Compound  Space group  System  expt.  Theory  Remark  Result
ordered Si0.5Sn0.5  #119  -  -  r²SCAN  -  density of states within about 0.2 eV of the Fermi energy 0.376 states/eV per atom; avg. Fermi velocity v_F 12.89 10⁵ m/s
TaRuC2  P-6  -  -  revPBE  -  volume per atom 11.5 Å^3/atom
Na2HfCr3O8  #166  -  -  PBE+U  -  formation energy -2.53 eV atom⁻¹
ordered Ca0.5Sr0.5TiO3  #123  -  -  PBEsol  -  volume per atom 11.6 Å^3/atom
Ga3PAsSb  #156  -  -  LDA  doubtful  single-crystal elastic constant C44 37.13 GPa; VRH Poisson's ratio 0.263; empirically predicted hardness H_V 5.892 GPa; aggregate compressional wave velocity V_P 4.823 km s⁻¹; transverse acoustic velocity v_T in polycrystalline form 2.735 km s⁻¹; Debye temperature derived from elastic moduli 317.6 K
W6MoN7  P-6m2  +1% biaxial strain in the (11-20) plane  -  PBEsol  -  unit-cell edge length a 2.859 angstrom; lattice constant c 20.29 angstrom; density ρ 15.12 g/cm3; average nearest-neighbor distance 2.176 angstrom; d_min(N–first shell) 2.142 angstrom; distance from N to its farthest first-shell neighbor 2.241 angstrom
ordered Ga0.5Al0.5N  #166  +1% (0001) biaxial strain  -  LDA  -  volume per atom 8.9 Å^3/atom
V3WC4  Pm-3m  -  -  PBEsol  -  calculated bandgap energy 0.00 eV
Cd2SSe  P-4m2  -  -  GW (G0W0@PBE)  -  calculated bandgap energy 1.29 eV
fcc In  -  -  In (I4/mmm): volume = 26.14 Å³/atom (diffraction)  SevenNet-l3i5 (machine-learned potential)  -  volume per atom 27.6 Å^3/atom
CoMoSi4  #65  -  -  PBEsol  -  unit-cell edge length a 4.443 angstrom; b lattice parameter 7.622 angstrom; lattice constant c 4.497 angstrom; density ρ 5.827 g/cm3; average nearest-neighbor distance 2.517 angstrom
Ga4TeSe2S  P3m1  -  -  PBE+D3  -  volume per atom 25.8 Å^3/atom
ordered Sn0.5Ge0.5S0.5Te0.5  #160  -3.6% (0001) biaxial strain  -  rev-vdW-DF2  -  energy difference ΔE with respect to the unstrained lattice 17.68 meV atom⁻¹; ⟨σ_∥⟩ (tension positive) -2.864 GPa
hcp Mg  P63/mmc  -3.6% biaxial strain in the (11-20) plane  unstrained Mg (P63/mmc): volume = 23.79 Å³/atom (diffraction)  rSCAN  -  volume per atom 21.7 Å^3/atom
AuLi5Cl6  #146  uniaxially strained by -1.2% along [0001]  -  PBE  -  volume per atom 21.8 Å^3/atom
Ir5CoAl6  #65  -  -  PBE  -  unit-cell edge length a 4.241 angstrom; b lattice parameter 12.73 angstrom; lattice constant c 5.971 angstrom; density ρ 12.18 g/cm3; average nearest-neighbor distance 2.563 angstrom; d_min(Co–first shell) 2.544 angstrom
LiFeF4  #65  -  -  WC  not the ground state  total magnetic moment per atom 0.83 μ_B/atom
NbMo3S8  #44  -1% (001) biaxial strain  -  PBE+D3(BJ)  -  energy difference ΔE with respect to the unstrained lattice 1.980 meV atom⁻¹; ⟨σ_∥⟩ (tension positive) -1.575 GPa
fluorite TiO2  Fm-3m  -  TiO2 (P42/mnm): volume = 10.41 Å³/atom (diffraction)  GFN1-xTB (tight binding)  -  volume per atom 9.0 Å^3/atom
TiMo  Pm-3m  -  -  LDA  -  volume per atom 15.0 Å^3/atom
NaLiTaNbO6  R3  +0.75% biaxial strain in the (0001) plane  -  PBE  -  electron effective mass m* 1.17 m₀
FeCo3PtNi3  P-4m2  +0.8% uniaxial strain along [001]  -  PBEsol  -  total magnetic moment per atom 1.23 μ_B/atom
BaMgCd2O4  #123  -  -  PBEsol  -  volume per atom 15.2 Å^3/atom
HfTe2  #164  -  -  LDA  -  lowest zone-center optical phonon frequency (negative if imaginary) 107.3 cm-1